{"compound": "Mn4Co8Ge3Si", "space_group": "R-3m", "method": "PET-OMat-S (machine-learned potential)", "mean atomic volume [Å³/atom]": 11.6}
{"compound": "Cd3Mg3S4Se2", "space_group": "#156", "method": "DFT (r2SCAN)", "mean atomic volume [Å³/atom]": 25.2}
{"compound": "InGaPAs", "space_group": "Pmm2", "method": "PET-OMAD-S (machine-learned potential)", "mean atomic volume [Å³/atom]": 24.0}
{"compound": "B20 CoSi", "space_group": "P213", "method": "DFT-PBEsol", "mean atomic volume [Å³/atom]": 10.5}
{"compound": "WSSe", "space_group": "R3m", "method": "GFN1-xTB (tight binding)", "remark": "doubtful: it relaxed to a cell whose proportions differ from the given one's by over 8%", "mean atomic volume [Å³/atom]": 17.7}
{"compound": "Rh5ZnTi2", "space_group": "#139", "method": "BEEF-vdW", "mean atomic volume [Å³/atom]": 14.4}
{"compound": "Al2ScLaO6", "space_group": "#44", "method": "DFT (r2SCAN)", "mean atomic volume [Å³/atom]": 10.3}
{"compound": "Al2MnGe", "space_group": "#63", "system": "opposite spins on successive (100) layers", "method": "DFT-PBEsol", "mean atomic volume [Å³/atom]": 14.5}
{"compound": "TiSnCl6", "space_group": "#225", "method": "DFT (LDA)", "mean atomic volume [Å³/atom]": 32.3}
{"compound": "IrMo3Ta4", "space_group": "#47", "system": "(001) plane strained biaxially by +2.4%", "method": "r2SCAN+SOC", "mean atomic volume [Å³/atom]": 16.9}
{"compound": "C4H6O", "space_group": "#15", "method": "SevenNet-0+D3(BJ) (machine-learned potential)", "remark": "doubtful: it relaxed to a cell whose proportions differ from the given one's by over 8%", "mean atomic volume [Å³/atom]": 8.7, "measured": "volume 9.19 Å³/atom (200 K, diffraction)"}
{"compound": "ZrHf4N4", "space_group": "#87", "system": "(001) plane strained biaxially by -1.5%", "method": "hybrid DFT (HSE06)", "mean atomic volume [Å³/atom]": 12.7}
{"compound": "zinc blende ZnO", "method": "PBEsol+U", "mean atomic volume [Å³/atom]": 11.9, "measured": "ZnO (P63mc): volume 11.90 Å³/atom (293 K, diffraction)"}
{"compound": "RuLaBa2O6", "space_group": "#148", "system": "uniaxial [0001] strain of +1%", "method": "hybrid DFT (HSE06)", "mean atomic volume [Å³/atom]": 15.6, "measured": "unstrained RuLaBa2O6 (P-1): volume 15.59 Å³/atom (diffraction)"}
{"compound": "Mg2PbSnSe2Te2", "space_group": "#156", "system": "(0001) plane strained biaxially by -1%", "method": "WC", "mean atomic volume [Å³/atom]": 30.7}
{"compound": "Ni2HfSi2", "space_group": "#139", "system": "uniaxial [110] strain of +0.5%", "method": "DFT-PBEsol", "mean atomic volume [Å³/atom]": 13.3}